orthorhombic SrBiO2Cl (Cmcm, No. 63), (1 0 0) face, 11.4 Å film by r2SCAN+D3(BJ) → E_vac − E_CBM 4.1 eV
AlBN2, (11-20) film, about 7 Å thick by PBE+D3(BJ) → E_vac − E_CBM 2.5 eV
tetragonal Ga2AlAs2Sb (I-4m2, No. 119), (1 0 0) face, 8.4 Å film by HSE06 hybrid DFT → E_vac − E_CBM 3.7 eV
rhombohedral GaAlP2 (R3m, No. 160), (11-20) face, 7.8 Å film by DFT (PBEsol) → E_vac − E_CBM 4.3 eV
β-InSe, isolated sheet, 1 layer by r2SCAN+D3(BJ)-ATM+SOC → E_vac − E_CBM 4.2 eV; vs measured: InSe (layered, R3m): electron affinity = 4.45 eV (few layers)
tetragonal Mg2SSe (P4/mmm, No. 123), (1 1 0) face, 8.0 Å film by r2SCAN meta-GGA → E_vac − E_CBM 2.8 eV
monoclinic LiSbSe2 (Cm, No. 8), (0 1 0) face, 5.6 Å film by DFT (PBE) → E_vac − E_CBM 4.6 eV
diamond cubic Si, (1 1 0) face, 5.8 Å film, hydrogen-capped by HSE06 hybrid DFT → E_vac − E_CBM 3.1 eV